Computed values

At the v2-sregTM level, Co5Al3 in Cmmm, no. 65 shows a computed band gap of 0.0 eV.

At the PET-OMat-S (machine-learned potential) level, PtPd2Au in P4/mmm, no. 123 shows a V/N of 16 A^3/atom.

At the mBEEF level, Pt2Si in P-62m, no. 189 (shear strain of +3% between the [1-100] and [11-20] directions) shows a N(E) within ~0.2 eV of EF of 0.201 states/eV per atom.

According to DFT (LDA), SrPb2Te2Se in Immm, no. 71 (remark: doubtful: it includes the strain energy of another functional's geometry) has a ΔEf of -0.9 eV per atom.

At the PET-MAD-S 1.6 (machine-learned potential) level, VWCN in P3m1, no. 156 shows a ΔEf of -0.4 eV per atom.

According to B3LYP, orthorhombic BaSi2 in Pnma, no. 62 has a computed band gap of 1.8 eV. Experiment gives it a band gap of 1.3 eV.

According to BEEF-vdW, Pt4PdCo7 in P-1, no. 2 has a net magnetization of 1.2 Bohr magnetons per atom.

At the rVV10 level, SrPbPI in Pmm2, no. 25 shows a ΔEf of -0.7 eV per atom.

At the DFT-HSE06 level, InSeO3Cl in P21/m, no. 11 shows a computed band gap of 4.1 eV.

At the HISS level, Li10SiP2Se12 in P42mc, no. 105 ([100] axis strained uniaxially by -1%) shows a computed band gap of 2.9 eV.

At the DFT-r2SCAN level, Ti2Co4GaAl in P4/mmm, no. 123 (P4/mmm-ordered, unlike-pair fraction 67%) shows a V/N of 12 A^3/atom.

At the optB88-vdW level, Ta2Se3 in P21/m (+1% uniaxial strain along [100]) shows a N(E) within ~0.2 eV of EF of 0.431 states/eV per atom.

According to AM05, Ti2Ru2CoCuAl2 in P-4m2, no. 115 (P-4m2-ordered, unlike-pair fraction 100%) has a N(E) within ~0.4 eV of EF of 0.563 states/eV per atom.

According to DFT (LDA), C12H8Br2CuN4 in P-1, no. 2 (remark: doubtful: it includes the strain energy of another functional's geometry) has a ΔEf of 0.0 eV per atom.

According to PET-MAD-S 1.6+D3(BJ) (machine-learned potential), C6H2F4O2 in P21/c, no. 14 (+2% (010) biaxial strain) (remark: without LO-TO splitting) has a highest-frequency Γ mode without LO–TO splitting of 3431 cm⁻¹.

At the HSE06+D3 level, C4H10N4O2 in P-1, no. 2 shows a cell length a of 5.031 Å, a cell length b of 7.881 Å, a cell length c of 8.973 Å, a ρ_calc of 1.461 g/cm3, an average nearest-neighbour interatomic distance of 1.085 Å and a minimum first-shell distance around N of 1.006 Å. As measured, C4H10N4O2 (P-1) has a = 5.112, b = 7.944, c = 9.247 Å (295 K, X-ray diffraction, on the paper's own axes).

According to SevenNet-0 (machine-learned potential), Co3Al4 in I4/mmm, no. 139 (-0.75% (001) biaxial strain) (remark: doubtful: it relaxed to a cell whose proportions differ from the given one's by over 8%) has an energy relative to the unstrained structure of 0.702 meV atom⁻¹ and an average in-plane stress (tensile positive) of -1.179 GPa.

At the DFT (LDA) level, CHBr3 in P63, no. 173 (P = 8 GPa) shows a computed band gap of 3.1 eV.

According to DFT-PBEsol, TiCo3Ni5 in Imm2, no. 44 has a net magnetization of 0.6 Bohr magnetons per atom.

According to rSCAN, Sr3TeS6 in C2/m (remark: doubtful: the gap is so narrow that the bands may be inverted) has a direction-averaged hole mass mh (harmonic mean) of 1.530 m₀.

According to HSE12, body-centered tetragonal In ([001] axis strained uniaxially by +2%) has a N(E) within ~0.2 eV of EF of 0.354 states/eV per atom and a Fermi-surface average of vF of 18.69 10⁵ m/s.

At the PBEsol+SOC level, HfFe4Pt in F-43m, no. 216 (parallel magnetic moments) shows a net magnetization of 1.3 Bohr magnetons per atom.

According to DFT-HSE06, Hg2MgSTe2 in I-4m2, no. 119 (+1% (110) biaxial strain, out-of-plane dimension fixed) has a computed lowest direct bandgap of 0.902 eV, an energy relative to the unstrained structure of 1.742 meV atom⁻¹ and an average in-plane stress (tensile positive) of 0.894 GPa.

At the rev-vdW-DF2 level, SnO in I4/m, no. 87 (+1.2% (100) biaxial strain) shows a direction-averaged hole mass mh (harmonic mean) of 1.068 m₀, an energy relative to the unstrained structure of 0.727 meV atom⁻¹ and an average in-plane stress (tensile positive) of 0.544 GPa.